Simulation summary

GeSiTa (I4mm, tetragonal) / r2SCAN meta-GGA / density of states at the Fermi level: 0.255 states/eV per atom / mean Fermi velocity: 8.523 10⁵ m/s
NaBr (Pm-3m) / revPBE / energy of formation: -1.57 eV/atom; vs measured: NaBr (cubic, Fm-3m): formation enthalpy -361 kJ/mol (298 K)
BiInNi2O6 (R3, rhombohedral) / DFT (PBEsol) / density: 8.312 g/cm³ / mean distance to the nearest neighbour: 1.994 Å / lattice constant a: 5.314 Å / lattice constant c: 13.17 Å / mean distance from the Bi site to its 6 nearest neighbours: 2.333 Å
ordered Ta0.4Nb0.6P (C2/m, monoclinic) / r2SCAN meta-GGA / volume: 16.3 Å³/atom
CaHgS4Zn2 (P3m1, trigonal) / DFT (PBE) (remark: doubtful: the cell is unstable against strain in DFT) / elastic constant C11: 72.39 GPa / elastic constant C12: 37.75 GPa / elastic constant C13: 36.89 GPa / elastic constant C33: 107.6 GPa / elastic constant C44: -53.08 GPa
AlAsInP (Pm, monoclinic), under uniaxial strain of +3% in the [010] direction / DFT (PBEsol) / volume: 24.3 Å³/atom
BaHg (Pm-3m, cubic), (001) plane strained biaxially by +1% / DFT (PBE) (remark: without LO-TO splitting) / top optical phonon: 65 cm-1
Al4S2SeTe (P3m1, trigonal) / rVV10 / elastic constant C13: 11.63 GPa / elastic constant C33: 37.14 GPa / elastic constant C44: 8.57 GPa / Poisson's ratio (Hill average): 0.263
GaSe, 2D slab, in the GaS lattice / HSE06@PBE / computed band gap: 2.83 eV
cubic O2Ti (Fm-3m, cubic) / DFT (PBEsol) / computed smallest direct gap: 1.795 eV; vs measured: O2Ti (anatase, I41/amd): smallest direct gap 3.98 eV (experiment quoted from earlier work)
ReSeTe (P-6m2, hexagonal) / DFT-LDA (remark: doubtful) / volume: 21.1 Å³/atom
GdNi4Sb4Y3 (P-43m, cubic) / SCAN / largest spin moment on one atom: 6.934 μB
CCuGa (F-43m, cubic) / DFT (PBEsol) (remark: doubtful; without LO-TO splitting) / top optical phonon: 295 cm-1
LaPt2Sn (P4/mmm, tetragonal) / r2SCAN meta-GGA / bulk modulus: 113 GPa
MgO (Fm-3m), -1.2% biaxial strain in the (111) plane / PW91 / computed band gap: 4.69 eV; vs measured: unstrained MgO (magnesia, Fm-3m): band gap 7.8 eV
HfTi8 (Amm2, orthorhombic), +2% biaxial strain in (001), no Poisson relaxation / DFT (PBEsol) / density of states within about 0.2 eV of the Fermi level: 0.993 states/eV per atom / energy relative to the unstrained cell: 10.04 meV/atom / mean in-plane stress, positive in tension: 5.270 GPa
N2NiSi (P3m1, trigonal) / MACE-MPA-0 (machine-learned potential) / energy of formation: -0.32 eV/atom
O4SnTi (P63mc, hexagonal) / DFT-LDA (remark: doubtful: it includes the strain energy of another functional's geometry) / energy of formation: -2.27 eV/atom
ordered W0.6Mo0.4 (Fmmm, orthorhombic), (001) plane strained biaxially by -1% / DFT (PBEsol) / density of states within about 0.2 eV of the Fermi level: 0.514 states/eV per atom / energy relative to the unstrained cell: 5.539 meV/atom / mean in-plane stress, positive in tension: -5.596 GPa
AlCCrTi (P-3m1, trigonal), (0001) plane strained biaxially by -1% / PET-MAD-S 1.6 (machine-learned potential) / energy relative to the unstrained cell: 1.917 meV/atom / mean in-plane stress, positive in tension: -2.579 GPa
H4InNF4 (I4/mcm) / PBE+D3(BJ) / energy of formation: -1.55 eV/atom
C3GePb4 (P-4m2, tetragonal) / r2SCAN meta-GGA / lattice constant a: 3.871 Å / lattice constant c: 11.64 Å / density: 8.922 g/cm³ / mean distance to the nearest neighbour: 2.378 Å / shortest distance from Ge to its first shell of neighbours: 2.716 Å / longest distance from Ge to its first shell of neighbours: 2.716 Å
Al2GaInO6 (R3, rhombohedral) / WC / hole mass (harmonic mean over directions): 1.814 m_e
CoRh (Pm-3m, cubic) / DFT-LDA (remark: not the ground state) / density: 11.25 g/cm³ / mean distance to the nearest neighbour: 2.494 Å / lattice constant a: 2.880 Å / shortest distance from Rh to another atom: 2.494 Å
O6SnSr2Ti (Fm-3m, cubic), in the Sr2ZrSnO6 lattice / HSEsol / computed smallest direct gap: 4.216 eV
ordered Hg3P0.5As1.5 (R-3m, rhombohedral) / SevenNet-0 (machine-learned potential) (remark: doubtful: it relaxed to a cell whose proportions differ from the given one's by over 8%) / volume: 27.8 Å³/atom
ordered In0.8Al0.2Sb (Imm2, orthorhombic) / PET-OMAD-S (machine-learned potential) / shear modulus (Hill average): 20.99 GPa / Young's modulus (Hill average): 53.81 GPa / Poisson's ratio (Hill average): 0.282 / Vickers hardness (empirical estimate): 3.169 GPa / longitudinal speed of sound in a polycrystal: 3.563 km/s / transverse speed of sound in a polycrystal: 1.963 km/s
GeSi5 (Pmma, orthorhombic) / GFN1-xTB (tight binding) / hole mass (harmonic mean over directions): 0.273 m_e
Hf3SnTe8 (P-3m1, trigonal) / DFT (PBE) / computed band gap: 0.00 eV
O9Sr3TiV2 (P-3m1, trigonal) / PBE+U / lattice constant a: 5.610 Å / lattice constant c: 13.80 Å
berndtite (S2Sn) (P-3m1, trigonal), ε = -3% along [11-20], all other strain components zero / PBE+D3(BJ) / energy relative to the unstrained cell: 8.574 meV/atom / uniaxial stress, positive in tension: -4.218 GPa
ordered PdSe0.5Te0.5 (P-6m2, hexagonal) / PET-OMAD-S (machine-learned potential) (remark: without LO-TO splitting) / top optical phonon: 190 cm-1